DFT results

Measurements on unstrained Sb2SeTe2 (rhombohedral tetradymite-type, R-3m) find a highest zone-centre phonon of 168 cm⁻¹ (300 K, polarised micro-Raman). Within PBE+D3(BJ), tetradymite-type Sb₂SeTe₂ (space group R3̄m) (under +0.75% shear between [112̄0] and [0001]) (remark: without LO-TO splitting) is found to have a highest phonon wavenumber at q = 0 (without LO–TO splitting) of 180 cm⁻¹. Within rVV10, tetragonal MgSn₃O₄ (space group P4mm) (remark: without LO-TO splitting) is found to have a highest phonon wavenumber at q = 0 (without LO–TO splitting) of 594 cm⁻¹. Within PET-MAD-S 1.6 (machine-learned potential), ZnCdGa4Se8 (space group C2) (remark: without LO-TO splitting) is found to have a highest phonon wavenumber at q = 0 (without LO–TO splitting) of 263 cm⁻¹. Cd4SSeTe2 (space group Pm) (at 1 GPa) was studied in DFT (PBEsol) (remark: without LO-TO splitting), where its highest phonon wavenumber at q = 0 (without LO–TO splitting) equals 267 cm⁻¹.